{"compound": "trigonal Ti3Hf3C4", "space_group": "P3m1, #156", "method": "PBE", "remark": "doubtful", "density of states within about 0.2 eV of the Fermi energy [states/eV per atom]": 0.268}
{"compound": "LaBiAl2O6", "space_group": "P4/mmm", "method": "PBEsol", "calculated VBM–CBM gap [eV]": 2.93}
{"compound": "rutile TiO2", "space_group": "P42/mnm, #136", "method": "LDA", "atomic volume [Å3/atom]": 10.0, "experiment": "volume 10.41 Å³/atom (diffraction)"}
{"compound": "tetragonal Zr3HfO8", "space_group": "I-42m, #121", "system": "-3.6% biaxial strain in the (001) plane", "method": "PBE", "E_strain [meV/atom]": 52.52, "mean biaxial stress (tension positive) [GPa]": -21.29}
{"compound": "wurtzite BN", "system": "-1.5% uniaxial strain along [0001]", "method": "LDA", "reciprocal of the direction-averaged inverse hole effective mass [m_0]": 0.753, "E_strain [meV/atom]": 4.524, "uniaxial normal stress (compression negative) [GPa]": -17.06}
{"compound": "orthorhombic Zn3SSe2", "space_group": "Cmc21, #36", "method": "PBE", "conduction-band effective mass [m_0]": 0.12}
{"compound": "β-Si3N4", "method": "vdW-DF-cx", "lowest zone-center optical phonon frequency (negative if imaginary) [1/cm]": 169.0}
{"compound": "CsAu3O2", "space_group": "P-3m1", "system": "-1.5% biaxial strain in the (10-10) plane", "method": "TPSS", "remark": "doubtful", "conduction-band effective mass [m_0]": 1.81}
{"compound": "rhombohedral Ga2O3", "space_group": "R3m, #160", "method": "PBEsol", "atomic volume [Å3/atom]": 10.3, "experiment": "Ga2O3 (C2/m): volume 10.44 Å³/atom (273 K, diffraction)"}
{"compound": "Sr2ZrSnO6", "space_group": "I4/m", "system": "-1% biaxial strain in the (110) plane", "method": "PBE", "remark": "doubtful", "reciprocal of the direction-averaged inverse hole effective mass [m_0]": 2.422}
{"compound": "trigonal AlGa3As4", "space_group": "P3m1, #156", "system": "at 1 GPa", "method": "PBE", "conduction-band effective mass [m_0]": 0.04}
{"compound": "monoclinic AlGaIn4As6", "space_group": "Cm, #8", "system": "at 2 GPa", "method": "LDA", "atomic volume [Å3/atom]": 24.9}